First-principles data

## TiNbTa₄ (space group F4̄3m, #216)
PBEsol results
Poisson's ratio (Hill average): 0.382
longitudinal speed of sound in a polycrystal: 4.287 km/s
transverse speed of sound in a polycrystal: 1.872 km/s
elastic Debye temperature: 238.6 K

## Ti₃Ta₂NbC₆ (space group P3̄m1, #164)
PBEsol results
phonon-limited resistivity at 300 K: 16.1 μΩ cm

## Mo2Ir (space group I4/mmm)
vdW-DF2 results
resistivity times mean free path, ρλ (in the basal plane): 8.824 10⁻¹⁶ Ω m²
resistivity times mean free path, ρλ (along c): 11.10 10⁻¹⁶ Ω m²

## Mo₆B₂Ge (space group P312, #149)
HSE06 results
volume: 14.8 Å³/atom

## Ti2CdN (space group Cmcm)
optB88-vdW results
volume: 14.4 Å³/atom

## Si2CN4 (space group Aea2), +2.4% uniaxial strain along [100], other dimensions held
PBEsol results
energy relative to the unstrained cell: 4.339 meV/atom
uniaxial stress, positive in tension: 4.442 GPa

## SrIn₂P₂ (space group R3̄m, #166)
PET-OMAD-S (machine-learned potential) results
volume: 25.7 Å³/atom
measured: SrIn2P2 (P63/mmc): volume = 25.86 Å³/atom (90 K, diffraction)

## AlInO2Cl2 (space group Pmm2)
rVV10 results
hole mass (harmonic mean over directions): 1.537 m_e
shear modulus (Hill average): 27.12 GPa
Young's modulus (Hill average): 67.27 GPa
Poisson's ratio (Hill average): 0.240

## MgTiRu₂ (space group P4/mmm, #123), with the lattice vectors of MgVRu₂
PBEsol results
resistivity from phonons at 300 K (in the basal plane): 14.13 μΩ cm
resistivity from phonons at 300 K (along c): 18.51 μΩ cm
electron-phonon coupling constant λ: 0.542
electrons' mean free path at 300 K: 5.290 nm

## Al2WO6 (space group P-31m)
HSE12+SOC results
theoretical band gap: 4.33 eV

## Ru₃Zn (space group P4/mmm, #123), with the lattice vectors of Co₃Zn
SCAN+rVV10 results
density of states within about 0.2 eV of the Fermi level: 0.806 states/eV per atom
mean Fermi velocity: 5.094 10⁵ m/s

## TaNb3BC3 (space group Cm)
HSE06 results
theoretical band gap: 0.00 eV

## Mo₂WAl (space group Fm3̄m, #225), with the lattice vectors of Ti₂WAl
PBEsol results
electron-phonon coupling constant λ: 0.582
electrons' mean free path at 300 K: 3.982 nm

## SbTe₅ (space group P2/m, #10), (001) in-plane biaxial strain of +1%
r²SCAN results
longest distance from Sb to its first shell of neighbours: 3.142 Å
strain normal to the (001) plane: -1.392 %

## CuCrSe₂ (copper chromium diselenide) (space group R3m, #160), at a pressure of 10 GPa
HSE06 results
largest spin moment on one atom: 3.019 μB

## Sc₂HfInC (space group P4/mmm, #123), uniaxial strain ∥ [110]: +0.5%
PBEsol results
remark: without LO-TO splitting
highest zone-center phonon frequency: 554 cm-1

## BaSrAuBi (space group F-43m)
rSCAN results
theoretical band gap: 0.65 eV

## Al₅P₃BiSb (space group R3m, #160), applied [11̄00]–[0001] shear of +1.8%
r²SCAN results
lowest optical phonon at the zone centre (negative if imaginary): 35.66 cm⁻¹

## ScZr₃Al₂ (space group P4̄m2, #115)
PBEsol results
remark: without LO-TO splitting
highest zone-center phonon frequency: 298 cm-1

## Ca₂CdNi₂ (space group Immm, #71)
PBEsol results
density of states within about 0.2 eV of the Fermi level: 0.533 states/eV per atom
shear modulus (Hill average): 28.90 GPa
Young's modulus (Hill average): 75.24 GPa
Poisson's ratio (Hill average): 0.302
longitudinal speed of sound in a polycrystal: 4.437 km/s
transverse speed of sound in a polycrystal: 2.364 km/s

## Hg₄S₂SeTe (space group I4̄, #82)
PET-MAD-S 1.6 (machine-learned potential) results
lowest optical phonon at the zone centre (negative if imaginary): 20.99 cm⁻¹

## Ru3GeSi2 (space group P4/mmm)
PET-MAD-S 1.6 (machine-learned potential) results
volume: 12.8 Å³/atom

## Ga₂S₂Te (space group Cc, #9), +3% strain along the [100] axis, no transverse cell relaxation
LDA results
energy relative to the unstrained cell: 4.274 meV/atom
uniaxial stress, positive in tension: 1.756 GPa

## AlSiP (space group R3m, #160), (112̄0) in-plane biaxial strain of +0.75%
r²SCAN results
energy relative to the unstrained cell: 1.414 meV/atom
mean in-plane stress, positive in tension: 1.475 GPa

## TaIrRhZn (space group I4̄m2, #119), uniaxial strain ∥ [001]: +0.75%
PET-OMat-S (machine-learned potential) results
remark: without LO-TO splitting
highest zone-center phonon frequency: 193 cm-1

## BaCaLa₂Au (space group P4/mmm, #123)
optB88-vdW results
volume: 40.3 Å³/atom

## HfThCl₈ (space group I4̄m2, #119), (110) biaxial strain, ε∥ = +1.5%, ε⊥ = 0
DD-RSH-CAM results
theoretical band gap: 5.83 eV

## ordered Cs₀.₅Li₀.₅H (space group R3m, #160)
B3LYP results
volume: 20.1 Å³/atom

## Ba₂SiS₂Se₂ (space group P2₁/m, #11)
SCAN results
remark: doubtful: it includes the strain energy of another functional's geometry
formation energy: -1.81 eV/atom

## Pb₅SSe₂Te₂ (space group R3m, #160)
PBEsol results
theoretical band gap: 0.35 eV

## SnCl₄ (tin tetrachloride) (space group P4̄3m, #215)
LDA+SOC results
theoretical band gap: 3.06 eV

## Ag₃AuSe₂ (space group R32, #155), uniaxial strain ∥ [112̄0]: +1%
PET-MAD-S 1.6 (machine-learned potential) results
volume: 22.5 Å³/atom
measured: unstrained Ag3AuSe2 (I4132): volume = 20.52 Å³/atom (diffraction)